DFT (LDA) gives Sr on the Ba site (SrBa) in Ba3 O9 W2 [R-3c] (substituted fraction x = 1/6) an a of 9.968 angstrom, a c-axis lattice parameter of 13.64 angstrom, an average bond length at the dopant site (12 nearest neighbors) of 2.839 angstrom and a ΔV_atom/V_atom of -1.582 %.

PBE+D3(BJ) gives P substituting for S (site 2 of 3) in WMoS3Te [P3m1] (under +3% of biaxial strain in the (0001) plane (on the ordered crystal's own axes), 1 in 12) an a of 3.327 angstrom, a c-axis lattice parameter of 12.24 angstrom, an average bond length at the dopant site (3 nearest neighbors) of 2.457 angstrom and a ΔV_atom/V_atom of -1.261 %.

DFT-PBEsol predicts that Si substituting for In (site 2 of 3) in ScInN2 [P2/m] (25% Si) has an a of 5.473 angstrom, a b-axis lattice constant of 3.243 angstrom, a c-axis lattice parameter of 10.52 angstrom, an average bond length at the dopant site (6 nearest neighbors) of 2.164 angstrom and a ΔV_atom/V_atom of -2.752 %.

As measured, Ca2 Cu6 P5 (I4/mmm) has a = 4.017, c = 24.663 Å (tetragonal, single and double Cu-P layers, 300 K, powder XRD). DFT-r2SCAN gives Ca2 Cu6 P5 [I4/mmm] an a of 3.992 angstrom and a c-axis lattice parameter of 24.43 angstrom.

DFT-r2SCAN gives P on the Si site (PSi) (site 8 of 8) in Mo1 Si4 W1 [P2] (doped with 8.33% phosphorus) an a of 4.577 angstrom, a b-axis lattice constant of 7.948 angstrom, a c-axis lattice parameter of 6.614 angstrom, an average bond length at the dopant site (10 nearest neighbors) of 2.615 angstrom and a ΔV_atom/V_atom of 0.223 %.

DFT-PBE gives Cd1 Pb1 Pt1 [P4/nmm] an a of 4.728 angstrom, a c-axis lattice parameter of 6.520 angstrom, a ρ of 11.73 g cm⁻³, a mean nearest-neighbour distance of 2.865 angstrom and a shortest interatomic distance of 2.853 angstrom.

DFT (LDA) gives Zn2SSe [P3m1] an a of 3.828 angstrom, a c-axis lattice parameter of 12.55 angstrom, a ρ of 5.040 g cm⁻³, a mean nearest-neighbour distance of 2.327 angstrom and a shortest interatomic distance of 2.282 angstrom.

As measured, Al2O3 (phase not stated) has a density of 3980 kg/m³ (ceramic, 99.5% Al2O3). DFT-PBE predicts that Al2O3 [Pbcn] has an a of 7.091 angstrom, a b-axis lattice constant of 4.848 angstrom, a c-axis lattice parameter of 4.988 angstrom, a ρ of 3.950 g cm⁻³, a mean nearest-neighbour distance of 1.876 angstrom and a shortest interatomic distance of 1.867 angstrom.

DFT-PBE gives TaNbV2O10 [Pm] an a of 3.877 angstrom, a b-axis lattice constant of 6.881 angstrom and a c-axis lattice parameter of 7.023 angstrom.

DFT (LDA) gives Ti on the Hf site (TiHf) (site 2 of 2) in Hf3 N8 Zr5 [P-6m2] (doped with 11.1% titanium) an a of 3.121 angstrom, a c-axis lattice parameter of 21.53 angstrom, an average bond length at the dopant site (6 nearest neighbors) of 2.207 angstrom and a ΔV_atom/V_atom of -0.653 %.

DFT-PBEsol predicts that Hf1 N1 Ti1 [Pmn21] has an a of 3.120 angstrom, a b-axis lattice constant of 5.149 angstrom, a c-axis lattice parameter of 5.069 angstrom, a ρ of 9.804 g cm⁻³, a mean nearest-neighbour distance of 2.123 angstrom and a shortest interatomic distance of 2.082 angstrom.

DFT-PBEsol predicts that Ag2 Al4 Pd1 Zn1 [Amm2] has an a of 8.195 angstrom, a b-axis lattice constant of 2.955 angstrom, a c-axis lattice parameter of 10.31 angstrom, a ρ of 6.590 g cm⁻³, a mean nearest-neighbour distance of 2.628 angstrom and a shortest interatomic distance of 2.565 angstrom.